Calculated properties

γ-TaNO by HISS+SOC => theoretical minimum direct band gap 4.258 eV [experiment: smallest direct gap 2.59 eV (powder, optical)]
ScAlN2 (P4/mmm), +3.6% biaxial strain in the (001) plane by HSE06 => theoretical minimum direct band gap 1.894 eV
Hf2 Se6 Sn1 (P3̄m1, no. 164), +1% (0001) biaxial strain by rVV10 => theoretical minimum direct band gap 0.953 eV
ordered Mg₀.₅Cd₀.₅O (Pmmn, no. 59) by SCAN => theoretical minimum direct band gap 2.124 eV
Al2 Ru1 Ti1 (F4̄3m, no. 216) by HSE06 => theoretical minimum direct band gap 0.864 eV
Al4 Ga3 In1 P8 (R3m, no. 160) by DD-RSH-CAM => theoretical minimum direct band gap 2.348 eV
SiO2 (P21), at 16 GPa by HSE06 => theoretical minimum direct band gap 7.987 eV [experiment: SiO2 (P42/mnm) at ambient pressure: optical gap 8.75 eV (single crystal, 290 K, optical absorption threshold)]
CdZn4Te5 (Imm2) by HSE06 => theoretical minimum direct band gap 2.030 eV
Li1 Na1 O4 Si1 Sr1 (I4̄, no. 82), -3% (001) biaxial strain, out-of-plane dimension fixed by HSE06 => theoretical minimum direct band gap 7.195 eV
Cd1 Mg1 Te4 Zn2 (Amm2, no. 38) by SCAN+rVV10 => theoretical minimum direct band gap 1.484 eV
InGa2BP4 (R3m), +0.5% biaxial strain in the (0001) plane by evGW0@r2SCAN => theoretical minimum direct band gap 0.944 eV
wurtzite InSb (P6₃mc, no. 186) by HSE06 => theoretical minimum direct band gap 0.298 eV [experiment: InSb (sphalerite, F-43m): band gap 0.17 eV (300 K, direct)]